| Formula | Symmetry | experimental value | Theory | Remark | Longitudinal speed of sound in a polycrystal [km/s] | Transverse speed of sound in a polycrystal [km/s] | Elastic Debye temperature [K] |
|---|---|---|---|---|---|---|---|
| MgMo5Te8 | F-43m, no. 216 | - | MACE-MPA-0 (machine-learned potential) | - | 3.771 | 1.408 | 158.5 |
| MgMn3Te4 | P-43m | - | PET-OMat-S (machine-learned potential) | not the ground state | 3.494 | 1.619 | 169.3 |
| TaPtCoZn | F-43m | - | PET-OMat-S (machine-learned potential) | not the ground state | 4.335 | 1.874 | 257.1 |
| AgSbTe2 | Amm2, no. 38 | AgSbTe2 (alloy, Fm-3m): longitudinal speed of sound 2.758 km/s (97% dense, ultrasonic pulse-echo), transverse speed of sound 1.629 km/s (97% dense, ultrasonic pulse-echo) | PBEsol | - | 3.401 | 1.621 | 181.8 |
| rock salt BaS | Fm-3m, no. 225 | - | MACE-MPA-0 (machine-learned potential) | - | 4.335 | 2.478 | 253.6 |
| MoTa | Fd-3m, no. 227 | - | EAM (force field) | - | 5.065 | 2.608 | 340.7 |
| Au6BBi2 | Fm-3m | - | PBEsol | - | 2.986 | 0.749 | 96.02 |
| Au5FePdPt | Pmm2, no. 25 | - | PBEsol | not the ground state | 3.607 | 1.308 | 176.0 |
| IrRe3 | Pm-3m, no. 221 | - | r2SCAN | - | 5.681 | 3.193 | 433.5 |
| Ta3Ag | Pm-3n | - | PET-MAD-S 1.6 (machine-learned potential) | - | 3.984 | 1.819 | 233.9 |
| Al5AsGaSb5 | P1, no. 1 | - | PBEsol | - | 4.695 | 2.643 | 288.6 |
| Cd2Gd | Fd-3m, no. 227 | - | SevenNet-0 (machine-learned potential) | - | 2.705 | 1.284 | 147.5 |